| Crystal | Space group | Case | Method | Remark | Result | experiment |
|---|---|---|---|---|---|---|
| wurtzite aluminum nitride | P6<sub>3</sub>mc | - | r²SCAN+D3(BJ) | - | Voigt–Reuss–Hill shear modulus 132.7 GPa; E<sub>VRH</sub> 330.4 GPa; elastic stiffness c11 414.5 GPa; elastic stiffness c12 145.2 GPa; elastic stiffness c13 109.8 GPa | shear modulus 130 GPa, Young's modulus 345 GPa (hexagonal), C11 410 GPa (wurtzite, 300 K), C12 149 GPa (wurtzite, 298 K), C13 98.9 GPa (single crystal, 300 K) |
| In2TeSe | R3m | - | PET-MAD-S 1.6+D3(BJ) (machine-learned potential) | - | Voigt–Reuss–Hill shear modulus 14.37 GPa; E<sub>VRH</sub> 36.57 GPa; elastic stiffness c11 61.85 GPa; elastic stiffness c12 19.98 GPa; elastic stiffness c13 12.55 GPa; elastic stiffness c33 37.20 GPa | - |
| HfW3C4 | P-43m | - | PET-OMAD-S (machine-learned potential) | - | Voigt–Reuss–Hill shear modulus 33.70 GPa; E<sub>VRH</sub> 96.69 GPa; elastic stiffness c11 301.3 GPa; elastic stiffness c12 218.1 GPa; elastic stiffness c44 29.26 GPa; isotropic Poisson ratio (VRH) 0.434 | - |
| monoclinic HfTi<sub>3</sub>Si<sub>3</sub>Ge | Pm | - | PET-OMAD-S (machine-learned potential) | - | Voigt–Reuss–Hill shear modulus 81.18 GPa; E<sub>VRH</sub> 204.2 GPa; isotropic Poisson ratio (VRH) 0.258; longitudinal wave velocity of the polycrystalline aggregate 6.205 km/s; S-wave velocity of the polycrystalline material 3.545 km/s; Debye temperature from elastic constants 471.5 K | - |
| orthorhombic MgGaB<sub>2</sub>C<sub>2</sub> | Pmm2 | - | PET-OMat-S (machine-learned potential) | - | Voigt–Reuss–Hill shear modulus 57.15 GPa; E<sub>VRH</sub> 146.0 GPa; isotropic Poisson ratio (VRH) 0.277; longitudinal wave velocity of the polycrystalline aggregate 7.221 km/s; S-wave velocity of the polycrystalline material 4.008 km/s; Debye temperature from elastic constants 600.1 K | - |
| trigonal CoAlNi | P3m1 | - | MACE-MPA-0 (machine-learned potential) | - | Voigt–Reuss–Hill shear modulus 68.89 GPa; E<sub>VRH</sub> 180.3 GPa; elastic stiffness c11 254.0 GPa; elastic stiffness c12 108.3 GPa; elastic stiffness c13 90.51 GPa; elastic stiffness c33 334.0 GPa | - |
| cubic BaSrTiNbO<sub>6</sub> | F-43m | - | SevenNet-l3i5 (machine-learned potential) | - | Voigt–Reuss–Hill shear modulus 80.24 GPa; E<sub>VRH</sub> 205.9 GPa; isotropic Poisson ratio (VRH) 0.283; longitudinal wave velocity of the polycrystalline aggregate 6.797 km/s; S-wave velocity of the polycrystalline material 3.740 km/s; Debye temperature from elastic constants 523.0 K | - |
| hexagonal Cd<sub>2</sub>InAlO<sub>5</sub> | P6<sub>3</sub>/mmc | - | MACE-MPA-0 (machine-learned potential) | - | Voigt–Reuss–Hill shear modulus 33.63 GPa; E<sub>VRH</sub> 92.78 GPa; elastic stiffness c11 168.5 GPa; elastic stiffness c12 95.92 GPa; elastic stiffness c13 99.24 GPa; elastic stiffness c33 246.2 GPa | - |
| orthorhombic SrPbSn<sub>2</sub>O<sub>6</sub> | Pmm2 | - | MACE-MPA-0 (machine-learned potential) | - | Voigt–Reuss–Hill shear modulus 71.66 GPa; E<sub>VRH</sub> 179.1 GPa; isotropic Poisson ratio (VRH) 0.249; longitudinal wave velocity of the polycrystalline aggregate 5.388 km/s; S-wave velocity of the polycrystalline material 3.113 km/s; Debye temperature from elastic constants 425.8 K | - |
| trigonal Cd<sub>3</sub>Zn<sub>3</sub>TeS<sub>2</sub>Se<sub>3</sub> | P31m | - | Stillinger-Weber (force field) | - | Voigt–Reuss–Hill shear modulus 33.95 GPa; E<sub>VRH</sub> 86.70 GPa; elastic stiffness c11 112.6 GPa; elastic stiffness c12 43.23 GPa; elastic stiffness c13 38.34 GPa; elastic stiffness c33 117.8 GPa | - |
| orthorhombic SnGe<sub>3</sub>Se<sub>4</sub> | Cmmm | - | SevenNet-0 (machine-learned potential) | - | Voigt–Reuss–Hill shear modulus 34.72 GPa; E<sub>VRH</sub> 87.26 GPa | - |
| trigonal HfZrN<sub>2</sub> | P-3m1 | P-3m1 atomic arrangement with 38% mixed pairs | PET-OMat-S (machine-learned potential) | - | Voigt–Reuss–Hill shear modulus 141.0 GPa; E<sub>VRH</sub> 353.0 GPa; highest Gamma-point phonon wavenumber of the calculated cell 625.3 cm-1; energy difference ΔE with respect to the P3m1 ordered configuration 0.073 meV per atom; isotropic Poisson ratio (VRH) 0.251; longitudinal wave velocity of the polycrystalline aggregate 6.403 km/s | - |
| MgRhGe3 | I4mm | - | PET-OMat-S (machine-learned potential) | - | Voigt–Reuss–Hill shear modulus 14.24 GPa; E<sub>VRH</sub> 40.39 GPa; elastic stiffness c11 88.75 GPa; elastic stiffness c12 81.43 GPa; elastic stiffness c13 62.90 GPa; elastic stiffness c33 162.2 GPa | - |
| cubic cesium cadmium chloride | - | - | RPBE | - | Voigt–Reuss–Hill shear modulus 11.64 GPa; E<sub>VRH</sub> 29.98 GPa; elastic stiffness c11 39.14 GPa; elastic stiffness c12 15.70 GPa; elastic stiffness c44 11.59 GPa | - |
| trigonal Hg<sub>2</sub>SSe | P3m1 | - | DFT-PBE | doubtful | Voigt–Reuss–Hill shear modulus 13.71 GPa; E<sub>VRH</sub> 37.38 GPa; elastic stiffness c11 64.33 GPa; elastic stiffness c12 41.02 GPa; elastic stiffness c13 30.83 GPa; elastic stiffness c33 76.89 GPa | - |
| trigonal Al<sub>3</sub>PAs<sub>2</sub> | P3m1 | - | GFN1-xTB (tight binding) | - | Voigt–Reuss–Hill shear modulus 31.05 GPa; E<sub>VRH</sub> 80.88 GPa; elastic stiffness c11 117.8 GPa; elastic stiffness c12 47.85 GPa; elastic stiffness c13 39.34 GPa; elastic stiffness c33 126.0 GPa | - |
| In4AlN5 | R-3m | - | SevenNet-l3i5 (machine-learned potential) | - | Voigt–Reuss–Hill shear modulus 83.54 GPa; E<sub>VRH</sub> 217.3 GPa; elastic stiffness c11 292.4 GPa; elastic stiffness c12 135.8 GPa; elastic stiffness c13 110.2 GPa; elastic stiffness c33 335.8 GPa | - |
| tetragonal Zn<sub>2</sub>SeTe | P-4m2 | - | PET-OMat-S (machine-learned potential) | - | Voigt–Reuss–Hill shear modulus 23.25 GPa; E<sub>VRH</sub> 59.96 GPa; energy per atom referenced to the R3m structure -5.49 meV per atom; isotropic Poisson ratio (VRH) 0.290; longitudinal wave velocity of the polycrystalline aggregate 3.858 km/s; S-wave velocity of the polycrystalline material 2.099 km/s | - |
| orthorhombic Y<sub>2</sub>OSe<sub>2</sub> | Pnma | - | MACE-MPA-0+D3(BJ) (machine-learned potential) | - | Voigt–Reuss–Hill shear modulus 30.43 GPa; E<sub>VRH</sub> 79.32 GPa; isotropic Poisson ratio (VRH) 0.303; longitudinal wave velocity of the polycrystalline aggregate 4.449 km/s; S-wave velocity of the polycrystalline material 2.363 km/s; Debye temperature from elastic constants 283.0 K | - |
| orthorhombic PdCoGeSi | Pmn2<sub>1</sub> | - | PET-OMat-S (machine-learned potential) | - | Voigt–Reuss–Hill shear modulus 61.90 GPa; E<sub>VRH</sub> 163.8 GPa | - |
| orthorhombic Co<sub>2</sub>RuNi | Cmmm | - | MACE-MPA-0 (machine-learned potential) | - | Voigt–Reuss–Hill shear modulus 120.4 GPa; E<sub>VRH</sub> 306.0 GPa; isotropic Poisson ratio (VRH) 0.270; longitudinal wave velocity of the polycrystalline aggregate 6.275 km/s; S-wave velocity of the polycrystalline material 3.521 km/s; Debye temperature from elastic constants 511.5 K | - |
| tetragonal Al<sub>3</sub>NP<sub>2</sub> | I-4m2 | - | SevenNet-l3i5 (machine-learned potential) | - | Voigt–Reuss–Hill shear modulus 43.83 GPa; E<sub>VRH</sub> 113.5 GPa; elastic stiffness c11 159.4 GPa; elastic stiffness c12 52.94 GPa; elastic stiffness c13 76.18 GPa; elastic stiffness c33 107.8 GPa | - |
| w-boron nitride | - | - | PET-MAD-S 1.6 (machine-learned potential) | - | Voigt–Reuss–Hill shear modulus 376.0 GPa; E<sub>VRH</sub> 839.3 GPa; elastic stiffness c11 913.6 GPa; elastic stiffness c12 126.6 GPa; elastic stiffness c13 44.53 GPa; elastic stiffness c33 1022 GPa | BN (cubic, F-43m): shear modulus 409 GPa (isotropic average); BN (α, P63/mmc): Young's modulus 33.73 GPa (ceramic, 298 K, hot-pressed, perpendicular to pressing direction) |
| trigonal CdZnSSe | P3m1 | - | DFT-PBEsol | - | Voigt–Reuss–Hill shear modulus 21.47 GPa; E<sub>VRH</sub> 57.80 GPa; elastic stiffness c11 91.24 GPa; elastic stiffness c12 49.64 GPa; elastic stiffness c13 42.71 GPa | - |